Calculations on Ti4CN3 in Pm-3m with GFN1-xTB (tight binding) yield a volume of 9.4 A^3/atom.
With PW91, we obtain for Mg6ZnS7 in R-3m a volume of 18.0 A^3/atom.
With r²SCAN, we obtain for ordered InP0.6As0.4 in Cm, monoclinic a volume of 26.8 A^3/atom.
Calculations on NdTe in Fm-3m with GGA-PBE yield a volume of 33.5 A^3/atom. Measurements on NdTe (Fm-3m) find a volume of 30.50 Å³/atom (diffraction).
Calculations on Ni3SnO6 in R3 with PBE+U yield a volume of 10.5 A^3/atom.
With GGA-PBEsol, we obtain for LiGaVS4 in Imma, orthorhombic (under biaxial strain of +3% in the (100) plane) a volume of 18.4 A^3/atom.
With r²SCAN, we obtain for hcp molybdenum a volume of 16.0 A^3/atom. In the lab, Mo (Im-3m) shows a volume of 15.57 Å³/atom (diffraction).
Calculations on bct silicon in I4/mmm, tetragonal with Tersoff (force field) yield a volume of 21.3 A^3/atom. Measurements on Si (Fd-3m) find a volume of 20.02 Å³/atom (298 K, diffraction).
Calculations on Ba2TiRuO6 in Pmm2, orthorhombic with SevenNet-0 (machine-learned potential) yield a volume of 13.3 A^3/atom.
With MACE-MPA-0+D3(BJ) (machine-learned potential), we obtain for ordered In0.5Ga0.5S in R3m, rhombohedral (under biaxial strain of -1% in the (0001) plane) a volume of 23.8 A^3/atom.
With rev-vdW-DF2, we obtain for ReSTe in P-6m2, hexagonal a volume of 21.1 A^3/atom. In the lab, ReSTe (F-43m) shows a volume of 21.19 Å³/atom (diffraction).
Calculations on IrCu3Al8 in C222 (-3% biaxial strain in the (010) plane) with PET-OMAD-S (machine-learned potential) yield a volume of 14.3 A^3/atom.
With GGA-PBEsol, we obtain for Li3SbTe4 in Pm-3m, cubic a volume of 25.5 A^3/atom.
With rVV10, we obtain for ordered SnS0.5Te0.25Se0.25 in Pm, monoclinic a volume of 29.1 A^3/atom.
Calculations on HfZr2Nb2N5 in Cm, monoclinic (uniaxially strained by -3% along [010]) with GGA-PBEsol yield a volume of 11.1 A^3/atom.
Calculations on MgGeN2 in P3m1 with LAK yield a volume of 12.2 A^3/atom.
With SevenNet-l3i5 (machine-learned potential), we obtain for cubic cobalt(II,III) oxide (under biaxial strain of -0.75% in the (111) plane) (remark: not the ground state) a volume of 9.6 A^3/atom. In experiments on unstrained Co3O4 (Fd-3m), the volume is 9.43 Å³/atom (296 K, diffraction).
Calculations on B2 IrAl in Pm-3m with LAK yield a volume of 13.5 A^3/atom.
With PET-OMat-S (machine-learned potential), we obtain for Hf2TiMoN4 in P4mm, tetragonal a volume of 10.9 A^3/atom.
Calculations on Sr2SeSO2 in Cc, monoclinic with GGA-PBEsol yield a volume of 20.9 A^3/atom.
Calculations on Hf2NbN3 in P-3m1, trigonal (uniaxially strained by +4.5% along [0001]) with GGA-PBEsol yield a volume of 11.2 A^3/atom.
With GGA-PBE, we obtain for zinc-blende InP in F-43m (-0.5% biaxial strain in the (001) plane) a volume of 26.4 A^3/atom. Experiment gives unstrained InP (F-43m) a volume of 25.03 Å³/atom (diffraction).
With GGA-PBEsol, we obtain for YInGa2O6 in P-3m1 (-1.5% biaxial strain in the (0001) plane) a volume of 11.8 A^3/atom.
Calculations on GaSb (gallium antimonide) with DFT-LDA yield a volume of 28.1 A^3/atom.